Formula & Symmetry & Case & Method & Remark & Result & expt. \\
\hline
fluorite-type LaH2 & - & (110) facet, 9.9-Å-thick slab & revPBE+D3(BJ) & - & DOS near E_F (about ±0.2 eV) 0.303 states/eV per atom & - \\
hydrophilite (CaCl2) & - & (001) facet, 8.2-Å-thick slab & rSCAN & - & conduction band minimum below the vacuum level 1.70 eV & - \\
cubic ScZrCo4 & F-43m, cubic & neutral scandium-on-cobalt antisite (Sc_Co), 24-atom supercell & PBEsol & - & DOS near E_F (about ±0.4 eV) 1.192 states/eV per atom & - \\
monoclinic ScInGaN3 & Cm, monoclinic & - & PBEsol & - & ρ 6.609 g/cm3; mean NN distance 2.100 Å; lattice constant a 16.50 Å; lattice parameter b 3.168 Å; lattice parameter c 5.524 Å; β (conventional cell) 109.1 degrees & - \\
tetragonal HfZrSi2O8 & I-4m2, tetragonal & neutral missing silicon atom (v_Si) (site 1 of 2), 36-atom supercell & PBEsol & - & mean outward relaxation of the nearest neighbours around the defect 0.048 Å; max. displacement of host atoms 0.082 Å & - \\
HfZr3CN3 & P3m1 & - & PET-OMAD-S (machine-learned potential) & - & isotropic shear modulus μ (Hill approximation) 144.8 GPa; Young's modulus (Voigt–Reuss–Hill average) 357.2 GPa; single-crystal elastic constant C11 427.7 GPa; single-crystal elastic constant C12 141.8 GPa; single-crystal elastic constant C13 98.25 GPa; single-crystal elastic constant C33 474.7 GPa & - \\
trigonal PbCdSSe & P3m1, trigonal & (11-20) facet, 6.1-Å-thick slab & r²SCAN & - & calculated minimum direct band gap 1.643 eV & - \\
α-SrSi2 & - & (001) facet, 6.5-Å-thick slab & LDA & doubtful: it includes the strain energy of another functional's geometry & surface energy 1.06 J/m2 & - \\
monoclinic WMoSTe3 & Cm, monoclinic & atomically thin sheet, 3 monolayers & HSE06@PBE & doubtful & E_vac − E_VBM 5.17 eV & - \\
marcasite FeTe2 & Pnnm & (001) surface, 11.5 Å film & MACE-MPA-0 (machine-learned potential) & - & surface energy 0.83 J/m2 & - \\
CoPd & P-6m2 & (11-20) surface, 8.0 Å film & PBEsol & - & DOS near E_F (about ±0.2 eV) 1.193 states/eV per atom; spin polarization P close to the Fermi level -84.03 %; maximum atom-resolved spin moment 1.999 μ_B & - \\
gamma-CuBr & F-43m, cubic & (110) facet, 4.0-Å-thick slab & PBE & - & surface energy 0.05 J/m2 & - \\
ScV2N2Br & P-6m2 & (11-20) surface, 9.4 Å film & PBE & - & work function 3.59 eV & - \\
rhombohedral Cd5SSe2Te2 & R3m, rhombohedral & (11-20) facet, 8.9-Å-thick slab & PBE & - & surface energy 0.20 J/m2 & - \\
SnGeS2Se2 & Cm & sheet, 2 layers & revPBE+D3(BJ) & - & reciprocal of the direction-averaged inverse hole effective mass 0.288 m0 & - \\
rhombohedral MoS2 & - & - & LDA & - & reciprocal of the direction-averaged inverse hole effective mass 0.663 m0 & MoS2 (2H, P63/mmc): hole mass 0.8 m_e (in the basal plane, 20 K, ARPES) \\